1. zinc-blende SiGe in F-43m, (110) surface, 5.9 Å film, hydrogen-capped: PW91 VBM depth below vacuum 4.8 eV
2. trigonal Cd₂PCl(11-20) slab in No. 156, 6.5 Å film: PBEsol surface energy 0.3 J m-2
3. Ge3Si3N8 in R-3m, neutral Si-on-Ge antisite (4-fold site), 28-atom cell: HSE06@PBE theoretical largest energy gap near the Fermi level 3.653 eV, theoretical energy separation between the highest filled and lowest empty states 3.653 eV
4. sulvanite-type Cu₃TaS₄ in No. 215, Cl-for-S substitution, 6.25% Cl: PBEsol net spin magnetisation per cell 0.996 μB, maximum local spin moment 0.357 μB
5. monoclinic Ba₃Cd₂Sb₄(010) slab in No. 12, 4.9 Å film: LDA (remark: doubtful: it includes the strain energy of another functional's geometry) surface energy 0.7 J m-2
6. orthorhombic MgSiN₂ in No. 33: PBE0@PBE theoretical band-gap energy 6.2 eV; vs experiment: band gap 5.6 eV (wurtzite-type superstructure, orthorhombic, powder, X-ray absorption and emission spectroscopy)
7. monoclinic PdNi₅ in No. 10: PBEsol (remark: without LO-TO splitting) highest-frequency Γ mode without LO–TO splitting 307 cm-1
8. tetragonal HfZrGeSiO₈ in No. 82: SevenNet-l3i5+D3(BJ) (machine-learned potential) VRH shear modulus G 88.88 GPa, polycrystalline Young's modulus (Hill) 236.3 GPa, second-order elastic constant C11 378.1 GPa, second-order elastic constant C12 185.0 GPa, second-order elastic constant C13 156.7 GPa, second-order elastic constant C33 331.9 GPa
9. CoNi2Al3 in P4/mmm, (110) surface, 4.0 Å film: PBEsol surface energy 2.1 J m-2
10. cubic Co₄AlSiO₈ in No. 216: HSE03 theoretical band-gap energy 0.0 eV
11. trigonal W₄Se₇Te in No. 156, neutral vacancy on the Se sublattice (site 2 of 7), 36-atom cell: HSE06@PBE theoretical largest energy gap near the Fermi level 0.946 eV, theoretical energy separation between the highest filled and lowest empty states 0.946 eV
12. BeFeNiSi in F-43m: WC electronic density of states near the Fermi level (within about 0.2 eV) 0.489 states/eV per atom, ⟨vF⟩ 2.943 10⁵ m/s
13. tetragonal GeO₂(101) slab, 9.7 Å film: PBEsol conduction band minimum below the vacuum level 5.6 eV
14. SnZrS4, sheet: PBEsol VBM depth below vacuum 6.5 eV
15. monoclinic RuCoGeSi(001) slab in No. 4, 9.4 Å film: LDA (remark: doubtful: it includes the strain energy of another functional's geometry) surface energy 2.3 J m-2
16. tetragonal PbSnO₂ in No. 129, neutral Sn interstitial, 32-atom cell: PBE+D3(BJ) theoretical energy separation between the highest filled and lowest empty states 0.000 eV
17. orthorhombic Ga₃Sb₂As in No. 44, neutral F at an interstitial site, 30-atom cell, from the pure elements: r²SCAN+SOC (remark: doubtful: it includes the strain energy of another functional's geometry) E_form -2.0 eV
18. monoclinic TiSiO₄ in No. 13: PBEsol B0 206 GPa
19. corundum-type In2O3 in R-3c, (0001) surface, 9.8 Å film: revPBE surface energy 1.0 J m-2
20. monoclinic GaAl₃PSbAs₂ in No. 6: PBEsol B0 68 GPa
21. cuprite-type Ag₂O(111) slab, 5.4 Å film: HSE06 VBM depth below vacuum 6.0 eV
22. rhombohedral InSbSTe₂ in No. 160: PBE+D3(BJ) E_f -0.3 eV per atom
23. hexagonal PbSi₂C₃ in No. 186, N-for-C substitution (next to 1 Si), 1 in 18: r²SCAN+rVV10 theoretical energy separation between the highest filled and lowest empty states 0.000 eV
24. orthorhombic W₂MoSi₆(100) slab in No. 69, 9.1 Å film: r2SCAN electronic density of states near the Fermi level (within about 0.2 eV) 0.449 states/eV per atom
25. trigonal Ge₂Si in No. 156: PBEsol theoretical largest energy gap near the Fermi level 0.497 eV, theoretical energy separation between the highest filled and lowest empty states 0.497 eV
26. tetragonal CuBiOTe in No. 129: PBE lattice constant a 4.062 angstrom, unit-cell parameter c 9.729 angstrom; vs experiment: a = 4.038, c = 9.518 Å (tetragonal layered, XRD refinement)
27. monoclinic Hf₂TiN₂ in No. 10: LAK theoretical band-gap energy 0.0 eV
28. triclinic Ba₄HfZr₃S₁₂ in No. 2: rev-vdW-DF2 (remark: doubtful) harmonic mean of the directional hole effective masses 0.373 mₑ
29. monoclinic Sn₂Ge₂Se₃Te in No. 6: LDA B0 36 GPa
30. triclinic Na₂Ga₂SiGe₃O₁₂ in No. 1: PBE (remark: doubtful: it includes the strain energy of another functional's geometry) E_mix (ref. NaGaSi₂O₆ and NaGaGe₂O₆, both C2/c) 3.877 meV per atom
31. trigonal AgAlS₂ in No. 156: PBEsol mean atomic volume 18 Å³ per atom; vs experiment: volume 18.14 Å³/atom (diffraction)
32. trigonal In₃PSb₂ in No. 156, neutral vacancy on the Sb sublattice (site 1 of 2), 24-atom cell, from the pure elements: PBE E_form 1.9 eV